Simulation summary

At the DFT-PBEsol level, NbScO2 (space group R-3m, #166) shows an E_form of -2.34 eV atom⁻¹. At the PET-OMat-S (machine-learned potential) level, YZn3C2 (space group P6/mmm) (remark: without LO-TO splitting) shows a highest Γ-point phonon frequency of 341 cm-1. At the GW (G0W0 from PBEsol) level, ordered Sn0.2Si0.8C (space group P3m1, #156) ((0001) plane strained biaxially by +1.5%) shows a calculated smallest direct gap of 3.320 eV. At the vdW-DF-cx level, CuSn3O4 (space group P4mm) (+3% biaxial strain in the (001) plane, other dimensions held) shows a calculated band gap of 0.00 eV. At the DFT-PBE level, LaLuPCl (space group R3m, #160) (with the lattice vectors of LuYPCl) shows a density of electronic states g(E) within roughly 0.2 eV on either side of the Fermi level of 0.383 states/eV per atom and an average electron speed at the Fermi level of 6.034 10⁵ m/s. According to DFT-PBE, MnCo (space group P-6m2, #187) (remark: doubtful) has an E_form of 0.03 eV atom⁻¹. According to TPSS, Sr2OF2 (space group Cmmm, #65) has an electron band mass of 0.56 m_e. At the PET-OMAD-S (machine-learned potential) level, GeSnO3 (space group Pm-3m, #221) shows a modulus of rigidity (Hill average) of 68.65 GPa, a Hill-averaged Young's modulus of 181.2 GPa, an elastic tensor component C11 of 306.7 GPa, an elastic tensor component C12 of 97.92 GPa, an elastic tensor component C44 of 51.54 GPa and a Poisson's ratio νH in the Hill approximation of 0.320. At the r2SCAN+D3(BJ) level, GaAuNI (space group R3m, #160) shows a density of electronic states g(E) within roughly 0.2 eV on either side of the Fermi level of 0.297 states/eV per atom and an average electron speed at the Fermi level of 6.796 10⁵ m/s. At the B3LYP level, ordered Si0.625Ge0.375 (space group P-43m, #215) shows a calculated smallest direct gap of 1.711 eV. According to DFT-PBEsol, Pb4SSe3 (space group Pmm2) (remark: doubtful: it includes the strain energy of another functional's geometry) has an E_form of -0.48 eV atom⁻¹. According to DFT-PBEsol, LaOF (space group F-43m) has an energy per atom referenced to the R-3m structure of 50.28 meV atom⁻¹. According to DFT-PBE, HfGeSiO6 (space group P2, #3) has an E_form of -2.57 eV atom⁻¹. Experiment gives NbN (Fm-3m) a volume of 10.57 Å³/atom (diffraction). At the DFT (r2SCAN) level, epsilon-NbN (initially P63/mmc) shows an atomic volume of 11.1 Å³/atom. According to PET-MAD-S 1.6 (machine-learned potential), a 2D form of Sc2Se2Te (biaxial in-plane strain ε = +0.75%) has an E(ε) − E(0) of 1.066 meV atom⁻¹ and a mean in-plane 2D stress (positive = tensile) of 0.802 N/m. According to GFN1-xTB (tight binding), CSi5N8 (space group I-4, #82) (under uniaxial strain of -0.5% in the [001] direction) has an atomic volume of 9.5 Å³/atom. According to DFT (LDA), PtNbS4 (space group P2/m, #10) (remark: doubtful: it includes the strain energy of another functional's geometry) has an E_form of -0.68 eV atom⁻¹. According to PET-MAD-S 1.6 (machine-learned potential), Sn2CuAg5 (space group Pmm2, #25) has a bulk modulus B of 83 GPa. At the PBE+D3(BJ) level, ordered W0.5Mo0.5Te2 (space group Cm, #8) (pressure: 1 GPa) shows an atomic volume of 23.9 Å³/atom. At the PBE+D3(BJ) level, Sn2TiS6 (space group P-3m1, #164) shows a reciprocal of the direction-averaged inverse hole effective mass of 0.930 m_e. Experiment gives TiCaO3 (Pnma) an electronic permittivity of 6 (300 K). Experiment gives TiCaO3 (perovskite, optically isometric) a refractive index of 2.38 (at 589 nm, stabilised by a few per cent calcium aluminate in solid solution). Experiment gives TiCaO3 (perovskite, orthorhombic, Pnma) a size of the birefringence of 0.002 (single crystal, at 589 nm). At the DFT-PBEsol level, tetragonal TiCaO3 perovskite shows an orientationally averaged electronic relative permittivity εr,∞ of 6.360, a long-wavelength index of refraction (isotropic average) of 2.522 and a birefringence Δn (ne − no) of 0.012. At the DFT-PBEsol level, Zn2CdS2Te (space group P3m1, #156) shows an atomic volume of 23.8 Å³/atom. At the PBE+D3(BJ) level, Ga2CdSb2 (space group Cmmm, #65) (with the lattice vectors of CdGa2Bi2) shows a density of electronic states g(E) within roughly 0.2 eV on either side of the Fermi level of 0.515 states/eV per atom. At the DFT (r2SCAN) level, a sheet of LaYGeI2 (-1.5% biaxial strain in its plane) (remark: doubtful) shows an electron affinity (EA) of 4.50 eV.